Substitutional Si on the C site (next to 3 Ta and 3 Ti) in Al$_{2}$Ta$_{5}$TiC$_{4}$ (No. 164) (Si doping level: 25%) was studied in PBEsol+DMFT, where its largest lasting moment of a d shell in the paramagnet equals 0.080 μB and its largest instantaneous moment of a d shell equals 1.560 μB. SnNi$_{2}$Pu$_{2}$ (No. 127) was studied in DFT-PBEsol (remark: not the ground state), where its lattice constant a equals 7.039 Å, its lattice constant c equals 3.789 Å, its density equals 12.81 g/cm³, its mean distance to the nearest neighbour equals 2.650 Å and its shortest distance between two atoms equals 2.473 Å. Within DFT-r2SCAN, a neutral O vacancy (V$_\text{O}$) (next to 2 Hf and 1 Ir) in Hf2 Ir1 O8 W1 (Cmmm, #65) (24-atom cell) is found to have a mean outward shift of the defect site's first shell of neighbours of -0.324 Å and a largest shift of a host atom of 0.573 Å. Within DFT-PBEsol, the (010) surface of Ni2GaS3 (Cc) (16.2 Å film) is found to have a density of states within about 0.2 eV of the Fermi level of 0.735 states/eV per atom. An ultrathin sheet of Sn$_{3}$Hf$_{2}$Se$_{10}$ (No. 12) (1L) was studied in rVV10 (remark: doubtful), where its work function equals 6.01 eV. Within DD-r²SCANH, substitutional Re on the Ta site in M-type yttrium tantalate (1/4 substitution) is found to have a calculated widest gap near the Fermi level of 3.352 eV, a calculated gap between filled and empty levels of 3.352 eV, a net spin moment of the cell of 2 μB and a largest spin moment on one atom of 1.035 μB. As measured, undoped YTaO4 (C2/c) has an optical gap of 5.0 eV (single crystal, absorption edge from Tauc plots of polarized transmittance). A (100) surface slab of GaPd$_{2}$Sr$_{2}$ (thickness t ≈ 10 Å (ordered-cell indices), Ba substitution at the outermost Sr sites) was studied in DFT-r2SCAN, where its density of states within about 0.2 eV of the Fermi level equals 0.555 states/eV per atom. Within SevenNet-l3i5 (machine-learned potential), ordered In$_{0.2}$Ga$_{0.8}$Sb (No. 44) (remark: without LO-TO splitting) is found to have a highest zone-center phonon frequency of 184 cm-1. The (010) surface of Zn$_{2}$BeS$_{3}$ (No. 44) (5.5 Å thick film) was studied in r²SCAN+D3(BJ)-ATM, where its ionization energy equals 6.06 eV. A two-dimensional structure of ordered GaTe0.25Se0.25S0.5 (No. 6) (2 layers) was studied in r²SCAN+D3(BJ)-ATM, where its calculated smallest direct gap equals 1.681 eV. The (11$\bar{2}$0) surface of Sn$_{2}$CdPb$_{2}$S$_{5}$ (No. 166) (8.1 Å thick film) was studied in DFT-r2SCAN, where its surface energy equals 0.17 J/m2. Sr3Ga2As4 (C2/c) was studied in DD-RSH-CAM, where its calculated widest gap near the Fermi level equals 1.423 eV and its calculated gap between filled and empty levels equals 1.423 eV. The (10-10) surface of Y3RhPd2Sn3 (P-62m) (13.0 Å film) was studied in DFT-r2SCAN, where its mean distance to the nearest neighbour equals 2.813 Å, its distance between the film's outermost nuclei equals 11.40 Å and its shortest distance between two atoms equals 2.729 Å. Within DFT-PBEsol, a neutral Cu interstitial defect in ordered Cd$_{0.75}$Zn$_{0.25}$Te (No. 26) (32-atom simulation cell, with respect to the elemental phases) (remark: doubtful) is found to have a formation energy of 1.72 eV. Within DFT-PBEsol, a neutral Sb vacancy (V$_\text{Sb}$) in Ag2 Al1 S4 Sb1 (P1, #1) (32-atom cell) is found to have a mean outward shift of the defect site's first shell of neighbours of -0.104 Å and a largest shift of a host atom of 1.007 Å. A neutral Au-on-Zn antisite in ZnAu$_{2}$Ni (No. 123) (32 atoms per supercell) was studied in HISS, where its density of states within about 0.4 eV of the Fermi level equals 0.228 states/eV per atom.